{"formula": "CuHgPuO5", "sg": "No. 15", "xc": "DFT-r2SCAN", "nearest neighbours (Pu–O) [Å]": 1.87, "nearest neighbours (Cu–O) [Å]": 1.90, "nearest neighbours (Hg–O) [Å]": 2.02}
{"formula": "C18H12CuN2O2", "sg": "No. 14", "xc": "DFT-HSE06", "sizes of the largest moments within atomic spheres (Cu) [μB]": 0.72}
{"formula": "Sc5Sb3N", "sg": "P63/mcm", "xc": "DFT-r2SCAN", "states at the Fermi level [per eV per atom]": 0.65}
{"formula": "Pb2MnNpS5", "sg": "No. 36", "xc": "DFT-r2SCAN", "electrons per atom (filled shells, Pb 6s)": 1.9, "band centre from the valence band top (filled shells, Pb 6s) [eV]": -6.99, "electrons per atom (filled shells, Pb 6p)": 1.4, "electrons per atom (filled shells, Mn 3d)": 5.3, "band centre from the valence band top (filled shells, Mn 3d) [eV]": -2.39, "electrons per atom (filled shells, Np 6d)": 2.3}
{"formula": "PbMnF4", "sg": "No. 15", "xc": "r2SCAN+U", "sizes of spin moments (with spin-orbit coupling, Mn) [μB]": 4.24}
{"formula": "C12H8O4Pb", "sg": "No. 15", "xc": "DFT-HSE06", "computed band gap [eV]": 2.75}
{"formula": "MnRuIr2", "sg": "No. 139", "xc": "DFT-r2SCAN", "electrons per atom (filled shells, Mn 3d)": 5.6, "band centre from the Fermi level (filled shells, Mn 3d) [eV]": -3.06, "electrons per atom (filled shells, Ru 4d)": 7.2, "band centre from the Fermi level (filled shells, Ru 4d) [eV]": -3.20, "electrons per atom (filled shells, Ir 5d)": 7.9, "band centre from the Fermi level (filled shells, Ir 5d) [eV]": -3.61}
{"formula": "CsAg2VO4", "sg": "I-42m", "xc": "DFT-r2SCAN", "electrons per atom (filled shells, Cs 5p)": 5.9, "band centre from the valence band top (filled shells, Cs 5p) [eV]": -7.19, "electrons per atom (filled shells, Ag 4d)": 9.9, "band centre from the valence band top (filled shells, Ag 4d) [eV]": -2.18, "electrons per atom (filled shells, V 3d)": 3.0, "band centre from the valence band top (filled shells, V 3d) [eV]": -3.82}
{"formula": "Sc2Rh3Sn", "sg": "No. 164", "xc": "DFT-r2SCAN", "interband ε2 (3 eV)": 9.5, "interband ε2 (5 eV)": 14}
{"formula": "C24H22FeN4O2", "sg": "No. 2", "xc": "r2SCAN+rVV10 shifted to the HSE06 gap", "refractive index at long wavelengths": 1.77, "electronic permittivity": 3.12, "refractive index at 589 nm": 1.80, "birefringence at long wavelengths": 0.172, "birefringence at 589 nm": 0.192, "Abbe number": 33}
{"formula": "TiTe", "sg": "No. 62", "xc": "DFT-r2SCAN", "elastic constant (C44) [GPa]": 37.7, "elastic constant (C55) [GPa]": 66.9, "elastic constant (C66) [GPa]": 73.1}
{"formula": "MgPdSn2", "sg": "P21/m", "xc": "DFT-r2SCAN", "electrons per atom (filled shells, Pd 4d)": 9.4, "band centre from the Fermi level (filled shells, Pd 4d) [eV]": -3.82, "electrons per atom (filled shells, Sn 5s)": 1.5, "band centre from the Fermi level (filled shells, Sn 5s) [eV]": -7.47, "electrons per atom (filled shells, Sn 5p)": 2.9, "band centre from the Fermi level (filled shells, Sn 5p) [eV]": -3.59}
{"formula": "NdRh4B4", "sg": "No. 137", "xc": "DFT-r2SCAN", "remark": "4f levels left out", "computed band gap [eV]": 0.00, "experiment": "band gap = 0 eV (a metal, no gap)"}
{"formula": "Ca2Cu3Si5", "sg": "No. 72", "xc": "DFT-r2SCAN", "reflectance (450 nm) [%]": 52, "reflectance (550 nm) [%]": 51, "reflectance (633 nm) [%]": 50, "reflectance (650 nm) [%]": 49}
{"formula": "Ba2Bi", "sg": "No. 129", "xc": "DFT-HSE06", "sizes of the largest moments within atomic spheres (Ba) [μB]": 0.25}
{"formula": "Pb6S5", "sg": "No. 12", "xc": "DFT-HSE06", "computed band gap [eV]": 0.00}
{"formula": "SrRuRhGe2", "sg": "No. 119", "xc": "DFT-r2SCAN", "mean Bader charge (Sr) [e]": 1.41, "mean Bader charge (Ru) [e]": -0.49, "mean Bader charge (Rh) [e]": -0.66, "mean Bader charge (Ge) [e]": -0.13}
{"formula": "CaLa4Mg5", "sg": "P4/mmm", "xc": "DFT-r2SCAN", "mean Bader basin volume (Ca) [Å³]": 18.3, "mean Bader basin volume (La) [Å³]": 33.1, "mean Bader basin volume (Mg) [Å³]": 33.0}
{"formula": "Mg6Ni2Ga", "sg": "No. 71", "xc": "DFT-r2SCAN", "electrons per atom (filled shells, Ni 3d)": 9.1, "band centre from the Fermi level (filled shells, Ni 3d) [eV]": -1.74, "electrons per atom (filled shells, Ga 4s)": 1.7, "band centre from the Fermi level (filled shells, Ga 4s) [eV]": -6.52, "electrons per atom (filled shells, Ga 4p)": 3.6, "band centre from the Fermi level (filled shells, Ga 4p) [eV]": -2.70}
{"formula": "La5Ga2Sn", "sg": "No. 140", "xc": "DFT-r2SCAN", "volume [Å³ per atom]": 31.3}
{"formula": "RuAgZn2", "sg": "No. 123", "xc": "DFT-r2SCAN", "field gradient Vzz (Ru) [×10²¹ V/m²]": -0.34, "field gradient's asymmetry (Ru)": 0.00, "quadrupole coupling size (Ru) [MHz]": 3.77, "highest NQR line (Ru) [MHz]": 1.13, "field gradient Vzz (Ag) [×10²¹ V/m²]": 12.1, "field gradient's asymmetry (Ag)": 0.00}
{"formula": "Mg6TiO8", "sg": "No. 225", "xc": "DFT-r2SCAN", "electron effective mass [electron masses]": 4.30}
{"formula": "Rb2GdF6", "sg": "P-62m", "xc": "DFT-r2SCAN", "volume [Å³ per atom]": 16.8}
{"formula": "Sc3RhGa3Ge2", "sg": "No. 189", "xc": "DFT-r2SCAN", "interband ε2 (0.5 eV)": 30, "interband ε2 (0.75 eV)": 8.5, "interband ε2 (1 eV)": 16, "interband ε2 (1.25 eV)": 20, "interband ε2 (1.5 eV)": 20, "interband ε2 (2 eV)": 20}
{"formula": "Gd2Si4CN6", "sg": "P21/c", "xc": "DFT-r2SCAN", "magnetic moment [μB per atom]": 0.00}
{"formula": "Hf2TiZn", "sg": "No. 123", "xc": "DFT-r2SCAN", "absorption of a small sphere in water (400 to 700 nm) [μm²/μm³]": 13, "absorption of a small sphere in water (700 to 1350 nm) [μm²/μm³]": 6.4}
{"formula": "HgMnAl4Se8", "sg": "No. 81", "xc": "r2SCAN+rVV10 shifted to the HSE06 gap", "refractive index at 589 nm (across c)": 2.59, "refractive index at 589 nm (along c)": 2.55}
{"formula": "KBeInF4", "sg": "No. 11", "xc": "r2SCAN+rVV10", "nearest neighbours (Be–F) [Å]": 1.53, "nearest neighbours (In–F) [Å]": 2.39, "nearest neighbours (K–F) [Å]": 2.60}
{"formula": "CaCu2In5", "sg": "No. 71", "xc": "DFT-r2SCAN", "quadrupole coupling size (Cu) [MHz]": 6.52, "highest NQR line (Cu) [MHz]": 3.38}
{"formula": "La12MgAl3", "sg": "No. 123", "xc": "DFT-r2SCAN", "width of hyperbolic range [eV]": 0.00, "mean interband ε2 from 800 to 2500 nm": 43}
{"formula": "ordered Sc3.5In1.5N", "sg": "No. 65", "xc": "DFT-r2SCAN", "reflectance (450 nm) [%]": 49, "reflectance (550 nm) [%]": 47, "reflectance (633 nm) [%]": 49, "reflectance (650 nm) [%]": 49}
{"formula": "SrAg2Ga2", "sg": "No. 139", "xc": "DFT-r2SCAN", "permittivity at 633 nm (ε1)": -18, "permittivity at 633 nm (ε2)": 11}